Computed values

PET-OMAD-S (machine-learned potential) gives Ta (Im-3m) a shear modulus (VRH average) of 25.75 GPa, a Young's modulus (Voigt–Reuss–Hill average) of 73.69 GPa, a C11 of 205.3 GPa, a C12 of 163.4 GPa, a C44 of 29.54 GPa and a Poisson's ratio (Voigt–Reuss–Hill average) of 0.431. In experiments on Ta (Im-3m), the shear modulus is 70.5 GPa (polycrystal, 293 K, technically pure, vacuum-arc melted), the Young's modulus is 186 GPa (body-centered cubic, 298 K), the C11 is 266 GPa (bcc), the C12 is 157.4 GPa (single crystal, 298 K), the C44 is 82.49 GPa (single crystal, 300 K) and the Poisson's ratio is 0.36 (bcc).
PET-OMat-S (machine-learned potential) predicts that InGaNSb (R3m) has a shear modulus (VRH average) of 21.11 GPa, a Young's modulus (Voigt–Reuss–Hill average) of 56.63 GPa, a C11 of 89.23 GPa, a C12 of 50.01 GPa, a C13 of 36.43 GPa and a C33 of 110.8 GPa.
MACE-MPA-0 (machine-learned potential) gives AlSc3N4 (Pm-3m) a shear modulus (VRH average) of 159.1 GPa, a Young's modulus (Voigt–Reuss–Hill average) of 383.1 GPa, an enthalpy of mixing ΔH_mix from the Fm-3m end members ScN and AlN of 120.8 meV per atom, a Poisson's ratio (Voigt–Reuss–Hill average) of 0.204, an isotropic aggregate VP of 10.14 km/s and a S-wave velocity of the polycrystalline material of 6.186 km/s.
MACE-MPA-0 (machine-learned potential) predicts that Co2FeWP2 (Pmn2_1) has a shear modulus (VRH average) of 96.02 GPa and a Young's modulus (Voigt–Reuss–Hill average) of 249.9 GPa.
GGA-PBE gives In2PSb (P3m1) (remark: doubtful: the k-mesh, or the interpolation on it, may be too coarse) a shear modulus (VRH average) of 21.63 GPa, a Young's modulus (Voigt–Reuss–Hill average) of 55.86 GPa, a C11 of 74.08 GPa, a C12 of 33.41 GPa, a Poisson's ratio (Voigt–Reuss–Hill average) of 0.291 and an isotropic aggregate VP of 3.804 km/s.
PBE+D3 predicts that ZnMg3Se2S2 (P4/mmm) has a shear modulus (VRH average) of 51.36 GPa and a Young's modulus (Voigt–Reuss–Hill average) of 124.7 GPa.
GGA-PBEsol predicts that SnPbSSe (R3m) has a shear modulus (VRH average) of 32.33 GPa, a Young's modulus (Voigt–Reuss–Hill average) of 81.70 GPa, a C11 of 98.24 GPa, a C12 of 29.40 GPa, a C13 of 45.00 GPa and a C33 of 83.28 GPa.
MACE-MPA-0 (machine-learned potential) predicts that BiAl2ScO6 (R3) has a shear modulus (VRH average) of 86.05 GPa, a Young's modulus (Voigt–Reuss–Hill average) of 216.3 GPa, a C11 of 320.6 GPa, a C12 of 135.0 GPa, a C13 of 66.20 GPa and a C33 of 211.4 GPa.
MEAM (force field) gives CoFeMn2 (P4mm) a shear modulus (VRH average) of 49.94 GPa, a Young's modulus (Voigt–Reuss–Hill average) of 136.2 GPa, a C11 of 185.3 GPa, a C12 of 164.6 GPa, a C13 of 147.5 GPa and a C33 of 203.4 GPa.
EAM (force field) predicts that copper has a shear modulus (VRH average) of 48.58 GPa, a Young's modulus (Voigt–Reuss–Hill average) of 130.5 GPa, a C11 of 170.4 GPa, a C12 of 123.1 GPa, a C44 of 78.28 GPa and a Poisson's ratio (Voigt–Reuss–Hill average) of 0.343. Experimentally, it has a shear modulus of 45 GPa (approximate), a Young's modulus of 117 GPa (fcc), a C11 of 169 GPa (cubic, 298 K), a C12 of 122 GPa, a C44 of 75.4 GPa (single crystal, 298 K, adiabatic) and a Poisson's ratio of 0.343 (A1 (fcc)).
PET-OMAD-S (machine-learned potential) predicts that Ta4NbC5 (C2/m) has a shear modulus (VRH average) of 153.5 GPa and a Young's modulus (Voigt–Reuss–Hill average) of 393.6 GPa.
GGA-PBEsol gives Ga2Li2Se3S (Cm) (remark: doubtful) a shear modulus (VRH average) of 13.13 GPa, a Young's modulus (Voigt–Reuss–Hill average) of 35.46 GPa, a Poisson's ratio (Voigt–Reuss–Hill average) of 0.350, an isotropic aggregate VP of 3.798 km/s, a S-wave velocity of the polycrystalline material of 1.824 km/s and a Debye temperature (elastic) of 217.2 K.
PET-OMAD-S (machine-learned potential) gives Ti6BGa2 (P-62m) a shear modulus (VRH average) of 70.38 GPa, a Young's modulus (Voigt–Reuss–Hill average) of 177.6 GPa, a C11 of 217.2 GPa, a C12 of 64.74 GPa, a C13 of 97.39 GPa and a C33 of 167.4 GPa.
DFT-LDA gives In2SeS (P-3m1) a shear modulus (VRH average) of 16.84 GPa, a Young's modulus (Voigt–Reuss–Hill average) of 43.18 GPa, a C11 of 73.27 GPa, a C12 of 25.50 GPa and a C13 of 16.52 GPa.
WC gives hexagonal diamond silicon (P6_3/mmc) a shear modulus (VRH average) of 59.12 GPa, a Young's modulus (Voigt–Reuss–Hill average) of 145.8 GPa, a C11 of 181.0 GPa, a C12 of 52.77 GPa, a C13 of 36.83 GPa and a C33 of 206.5 GPa. When Si (Fd-3m) is measured, the shear modulus is 64.5 GPa and the Young's modulus is 179 GPa.
MACE-MPA-0 (machine-learned potential) gives Ba2NbRuO6 (Fm-3m) a shear modulus (VRH average) of 65.94 GPa, a Young's modulus (Voigt–Reuss–Hill average) of 173.5 GPa, a highest zone-center phonon frequency of the computed cell of 684.2 1/cm, an enthalpy of mixing ΔH_mix from the Pm-3m end members BaNbO3 and BaRuO3 of -118.1 meV per atom, a Poisson's ratio (Voigt–Reuss–Hill average) of 0.316 and an isotropic aggregate VP of 6.014 km/s.